Calculated properties

Calculations on Fe2SeTe (Pmmn) (-1.6% uniaxial strain along [001]) with SevenNet-0 (machine-learned potential) (remark: doubtful: it relaxed to a cell whose proportions differ from the given one's by over 8%) yield an energy relative to the unstrained cell of 0.461 meV/atom and a uniaxial stress, positive in tension of -0.553 GPa.
Calculations on tetragonal O6Sn2TiZr (P4mm) with LDA+U (remark: doubtful: it relaxed to a cell whose proportions differ from the given one's by over 8%) yield an electron effective mass of 0.92 electron masses.
Calculations on monoclinic S2SeTi3 (Cm) with DFT (r2SCAN) (remark: doubtful) yield a density of states within about 0.2 eV of the Fermi level of 0.161 states/eV per atom.
Calculations on wurtzite mercury selenide (P63mc) (on the lattice of CdSe) with DFT (PBEsol) (remark: without LO-TO splitting) yield a highest zone-center phonon of 184 cm⁻¹. When unstrained HgSe (F-43m) is measured, the highest zone-centre phonon is 133 cm⁻¹ (90 K, Raman scattering).
With DFT (PBE), we obtain for hexagonal AlN3Ti2 (P63mc) (on the lattice of In2AlN3) a mean distance to the nearest neighbour of 2.075 Å and a mean distance from the Ti site to its 4 nearest neighbours of 2.114 Å.
Calculations on trigonal GaGe2SbTe5 (P3m1) (at 4 GPa) with rev-vdW-DF2 yield a lattice constant a of 4.100 Å, a lattice constant c of 16.19 Å, a density of 6.866 g/cm³, a mean distance to the nearest neighbour of 2.877 Å, a shortest distance from Ge to its first shell of neighbours of 2.886 Å and a longest distance from Ge to its first shell of neighbours of 2.924 Å.
With DFT (PBE), we obtain for orthorhombic NbSi2Ti (Pmmm) (+1.5% uniaxial strain along [010]) a density of states within about 0.2 eV of the Fermi level of 0.587 states/eV per atom, a mean Fermi velocity of 4.599 10⁵ m/s, an energy relative to the unstrained cell of 1.570 meV/atom and a uniaxial stress, positive in tension of 2.081 GPa.
With DFT (PBEsol), we obtain for cubic AlLuNiRe (F-43m) a density of states within about 0.2 eV of the Fermi level of 0.798 states/eV per atom.
Calculations on rhombohedral AlAs2In3P2 (R3m) with TPSS yield a hole mass (harmonic mean over directions) of 0.115 m_e.
With DFT (r2SCAN), we obtain for tetragonal N2TiZr (P4/mmm) an elastic constant C13 of 125.8 GPa, an elastic constant C33 of 573.7 GPa, an elastic constant C44 of 143.3 GPa, a Poisson's ratio (Hill average) of 0.240, a longitudinal speed of sound in a polycrystal of 8.867 km/s and a transverse speed of sound in a polycrystal of 5.187 km/s.
Calculations on rhombohedral Co8NbTa3 (R3m) (+3% biaxial strain in the (0001) plane) with DFT (PBE) yield a volume of 13.1 Å³ per atom.
With DFT (PBE), we obtain for WAl (P-6m2) a density of 11.17 g/cm³, a mean distance to the nearest neighbour of 2.768 Å, a lattice constant a of 2.852 Å, a lattice constant c of 4.449 Å and a mean distance from the W site to its 12 nearest neighbours of 2.810 Å.